First-principles data

Q: What does HSE give for olivine-type Mg2SiS4 [Pnma]?
A: The calculated least direct gap is 4.03 eV and the calculated band gap with spin-orbit coupling is 4.02 eV.

Q: What does HSE give for KSrUCl6 [P-31c]?
A: The calculated least direct gap is 3.33 eV.

Q: What does HSE give for KGaH2 [Cmcm]?
A: The calculated least direct gap is 1.80 eV and the calculated band gap with spin-orbit coupling is 1.80 eV.

Task: estimate the HSE result for monoclinic Ba$_{2}$Pt$_{3}$O$_{8}$ [C2/m, No. 12].
Answer: calculated least direct gap 2.61 eV, calculated band gap with spin-orbit coupling 2.56 eV and calculated least direct gap with spin-orbit coupling 2.68 eV

Task: estimate the r²SCAN result for Rb2TlF3 [C2/m].
Answer: calculated least direct gap 4.41 eV and calculated band gap with spin-orbit coupling 4.21 eV

Task: estimate the HSE result for monoclinic PdTeO$_{3}$ [C2/m, No. 12].
Answer: calculated least direct gap 2.81 eV, calculated band gap with spin-orbit coupling 2.52 eV and calculated least direct gap with spin-orbit coupling 2.77 eV

Q: What does HSE give for Lu2MgS4 [Fd-3m]?
A: The calculated least direct gap is 2.88 eV and the calculated band gap with spin-orbit coupling is 2.84 eV.

Task: estimate the HSE result for monoclinic K$_{2}$Y$_{2}$PuS$_{6}$ [C2/m, No. 12].
Answer: calculated least direct gap 2.21 eV

Q: What does HSE give for orthorhombic ordered Cs$_{0.5}$Li$_{0.5}$LaSe$_{2}$ [Cmcm, No. 63]?
A: The calculated least direct gap is 2.48 eV and the calculated band gap with spin-orbit coupling is 2.41 eV.

Task: estimate the HSE result for LiAgSiF6 [P-31c].
Answer: calculated least direct gap 5.40 eV and calculated band gap with spin-orbit coupling 5.31 eV

In the lab, RbLaTa2O7 (P4/mmm) shows a band gap of 3.88 eV (powder, diffuse reflectance).
Q: What does HSE give for tetragonal rubidium lanthanum tantalate (RbLaTa$_{2}$O$_{7}$) [P4/mmm, No. 123]?
A: The calculated least direct gap is 4.07 eV, the calculated band gap with spin-orbit coupling is 3.87 eV and the calculated least direct gap with spin-orbit coupling is 4.01 eV.

Task: estimate the HSE result for orthorhombic Tl$_{2}$PbCu(NO$_{2}$)$_{6}$ [Fmmm, No. 69].
Answer: calculated least direct gap 2.34 eV and calculated band gap with spin-orbit coupling 2.17 eV